formula	symmetry	system	measured	theory	remark	computed band gap [eV]
Al3Ag4	Immm, No. 71	+1% (001) biaxial strain	-	HSE	-	0.0
Ag4KCsRb2S4	C2/m, No. 12	+2% (100) biaxial strain	-	evGW0@r2SCAN	-	1.3
MgBaF4	Cmc21, No. 36	-	optical gap = 9.5 eV (absorption onset from transmission and excitation spectra)	r²SCAN	-	8.0
In2ScYN4	R-3m, No. 166	-	-	SCAN+rVV10	-	2.3
MgGeN2	R-3m	-	MgGeN2 (Pna21): band gap = 4.28 eV (film, optical transmittance)	HLE17	-	2.8
Li2BaGeSe2S2	Fmm2	on the lattice of Li2PbGeSe2S2	-	AM05	-	1.6
HgSn2Pb2S5	Cm, No. 8	+0.75% (010) biaxial strain	-	r2SCAN+rVV10	-	0.7
Al4CN2O	I-42m, No. 121	at 9 GPa	-	PBEsol+D3(BJ)	-	1.9
hexagonal CdSe	-	-1% (10-10) biaxial strain	unstrained CdSe (hexagonal, P63mc): band gap = 1.74 eV	HSE	-	1.6
InRuSr2O6	Fm-3m, No. 225	-	-	HSE	not the ground state	2.4
Ga3As2Sb	Cm, No. 8	-	-	HSE	-	0.4
NiRhSb	P4/nmm, No. 129	-	-	AM05	-	0.0
Al2ZnAgY	I4mm, No. 107	lattice fixed to that of YCuZnAl2	-	HSE	-	0.0
BaCa2Pb3S6	C2/m	-	-	HSE	-	2.3
Ga2InAlO6	Cm, No. 8	-	-	DD-r2SCANH	-	5.4
BiYNa2O4	P2/m, No. 10	at 7.5 GPa	-	LDA	-	2.3
Ga2ScLa	P4/mmm, No. 123	+1% uniaxial strain parallel to [001]	-	mBEEF	-	0.0
AuCa2O2Br	R-3m, No. 166	-4.5% (0001) biaxial strain	-	vdW-DF3-opt2	-	2.9
Sr2AgAuCu2Si4	C222	-	-	rev-vdW-DF2	-	0.0
KAgZnSeS	P-1	-	-	DD-r2SCANH	-	3.2
PdPtZr2Si2	Pmn21, No. 31	-	-	r²SCAN	-	0.0
AlLa2CaO	P4/mmm, No. 123	-	-	HSE	-	0.0
Al2SrB2O7	R32, No. 155	lattice fixed to that of CaAl2B2O7	-	r²SCAN	-	5.4
AlSnMg6	P4/mmm, No. 123	lattice fixed to that of Mg6GaAl	-	r²SCAN	-	0.0